The (11-20) surface of TiRh in R-3m (5.9 Å film) was studied in AM05, where its surface energy per unit area equals 2.09 J m-2.
Within RPBE, orthorhombic ordered Ge0.5Si0.5O2 in Pmn2_1 is found to have a calculated Eg of 2.88 eV.
Within DFT-PBE, ZnAl2 in P-3m1 is found to have a near-Fermi-level density of states (DOS, window half-width ≈ 0.2 eV) of 0.339 states/eV per atom and a ⟨vF⟩ of 13.23 10⁵ m/s.
A (111)-oriented surface of Cu (copper) (film 12.6 angstroms in thickness) was studied in DFT-r2SCAN (remark: doubtful: it includes the strain energy of another functional's geometry), where its surface energy per unit area equals 1.51 J m-2. In experiments on Cu (Fm-3m), the mean surface energy is 1.7 J/m² (solid-vapor).
N substituting for S in CdMgSSe in Pmm2 (1 in 8) was studied in DFT-PBEsol, where its energy of substitution equals 3.54 eV.
Within DFT-PBEsol, CsK in P4/mmm (remark: doubtful: the k-mesh, or the interpolation on it, may be too coarse) is found to have a unit cell dimension a of 5.687 Å and a c-axis lattice parameter of 5.338 Å.
Within DFT-PBE, InP (indium monophosphide) is found to have a Hill-averaged shear modulus GH of 31.43 GPa, an E_Hill of 80.22 GPa, an elastic constant C11 of 87.17 GPa, an elastic constant C12 of 46.01 GPa, an elastic constant C44 of 41.75 GPa and a polycrystalline Poisson's ratio ν (Hill average) of 0.276. In experiments on InP (F-43m), the shear modulus is 34.3 GPa (isotropic average of measured elastic constants), the Young's modulus is 93.8 GPa (zincblende, isotropic polycrystal average), the C11 is 101.1 GPa (298 K), the C12 is 56.1 GPa (298 K), the C44 is 45.6 GPa and the Poisson's ratio is 0.369 (zincblende, single crystal, 300 K, stress and transverse strain within {111} plane, from measured elastic constants, ultrasonic wave velocities).
Within DFT-PBEsol, neutral antisite palladium on the cobalt sublattice in L12 CoPd3 (32 atoms per supercell) is found to have a near-Fermi-level density of states (DOS, window half-width ≈ 0.4 eV) of 1.433 states/eV per atom, a spin polarisation near the Fermi level of -56.23 % and a maximum site-projected spin moment of 2.149 Bohr magnetons.
Within DFT-r2SCAN, antimony replacing tin in trigonal ordered Sn0.125Ge0.75Si0.125 in P3m1 (substitution level 1/4) (remark: doubtful) is found to have a near-Fermi-level density of states (DOS, window half-width ≈ 0.4 eV) of 0.124 states/eV per atom.
Within MACE-MPA-0 (machine-learned potential), a neutral lutetium interstitial in rhombohedral GaIn2LuO6 in R3 (40-atom simulation cell, with respect to the elemental phases) is found to have a defect formation energy of -0.70 eV.
Within vdW-DF-cx, rhombohedral Ga2InO6Sc in R3 is found to have a conduction-band effective mass of 0.28 mₑ.
Within DFT (LDA), selenium replacing phosphorus (site 1 of 4) in monoclinic ordered In0.8Ga0.2P0.8As0.2 in Cm (substitution level 1/12) (remark: doubtful: it includes the strain energy of another functional's geometry) is found to have an energy of substitution of 0.05 eV.
Within SevenNet-l3i5 (machine-learned potential), Ga substituting for Si in PbSiGe2 in P-4m2 (1 in 8) is found to have an energy of substitution of -0.09 eV.
A sheet of LiTa2S4 in P-3m1 (1 layer) was studied in DFT (LDA), where its near-Fermi-level density of states (DOS, window half-width ≈ 0.2 eV) equals 0.366 states/eV per atom.
Within DFT-PBEsol, a (11-20)-oriented surface of rhombohedral ordered GaP0.2As0.8 in R3m (film 4.0 angstroms in thickness) is found to have a valence band maximum below the vacuum level of 5.29 eV.
Within DFT (LDA), a (111)-oriented surface of AuCu3-type Sn3Y in Pm-3m (film 8.0 angstroms in thickness) is found to have a surface energy per unit area of 0.59 J m-2.
Within PBE+D3(BJ), a two-dimensional crystal of trigonal ordered PtSSe0.5Te0.5 in P3m1 (3L) (remark: doubtful) is found to have a workfunction of 5.29 eV.
Within DFT-PBEsol, a (100)-oriented surface of orthorhombic GeSi5 in Imm2 (5.8 Å thick hydrogen-passivated film) is found to have a film thickness t between the outermost non-hydrogen atom centers of 3.875 Å and a minimum interatomic distance excluding H atoms of 2.343 Å.
Within DFT-PBE, a (010)-oriented surface of monoclinic BiSb3Se3Te3 in Cm (film 6.3 angstroms in thickness) is found to have a surface energy per unit area of 0.35 J m-2.
Neutral antisite tellurium on the zinc sublattice in rhombohedral ordered Hg0.5Zn0.5Se0.5Te0.5 in R3m (28 atoms per supercell) was studied in PBE0, where its calculated largest gap near EF equals 1.738 eV and its calculated electronic gap between occupied and empty levels equals 1.738 eV.
A two-dimensional crystal of rhombohedral ordered InSe0.5S0.5 in R3m (4L) was studied in DFT-r2SCAN (remark: doubtful), where its valence band maximum below the vacuum level equals 6.10 eV.
rhombohedral C2CdCoO6 in R-3 was studied in LDA+U (remark: doubtful: it includes the strain energy of another functional's geometry), where its enthalpy of mixing ΔH_mix from the R-3c end members CdCO3 and CoCO3 equals -5.511 meV per atom.
BaTiO3 in Amm2 was studied in DFT-HSE06, where its calculated largest gap near EF equals 3.846 eV and its calculated electronic gap between occupied and empty levels equals 3.846 eV. Measurements on BaTiO3 (perovskite, P4mm) find a band gap of 3.3 eV (approximate).
Within revPBE, a (010)-oriented surface of orthorhombic PdPtSi2 in Pmc2_1 (film 18.2 angstroms in thickness) (remark: doubtful: it includes the strain energy of another functional's geometry) is found to have a surface energy per unit area of 1.83 J m-2.
Iodine replacing tellurium (next to 3 Ga) in trigonal ordered In0.5Ga0.5Se0.5Te0.5 in P3m1 (substitution level 1/8) was studied in r2SCAN+D4 (remark: doubtful: it includes the strain energy of another functional's geometry), where its energy of substitution equals 0.85 eV.
Within DFT-PBEsol, a neutral copper vacancy (site 1 of 2) in monoclinic ordered CuIn0.25Ga0.75O2 in P2/m (32 atoms per supercell) is found to have a total spin moment per cell of 1 Bohr magnetons and a maximum site-projected spin moment of 0.128 Bohr magnetons.
Na4Ag4Se2TeS in I4mm was studied in DFT (LDA), where its compression modulus equals 45 GPa.
A (001)-oriented surface of orthorhombic AuCu2Sn in Cmcm (film 6.6 angstroms in thickness) was studied in PBE+D3(BJ), where its near-Fermi-level density of states (DOS, window half-width ≈ 0.2 eV) equals 0.377 states/eV per atom.
monoclinic AlGaInN3 in P2_1 was studied in r2SCAN+D3(BJ), where its calculated smallest direct gap equals 2.197 eV.
monoclinic GaInO3 in C2/m was studied in DFT (LDA), where its calculated Eg equals 1.59 eV. In the lab, GaInO3 (C2/m) shows a band gap of 3.3 eV (β-Ga2O3 type, approximate).
Within PET-MAD-S 1.6 (machine-learned potential), monoclinic ordered Sc0.6Al0.4N in C2/m is found to have a Debye temperature (elastic) of 958.1 K.
A (10-10)-oriented surface of rhombohedral ordered In0.5Ga0.5N in R-3m (film 3.7 angstroms in thickness) was studied in DFT-r2SCAN (remark: doubtful: it includes the strain energy of another functional's geometry), where its surface energy per unit area equals 1.77 J m-2.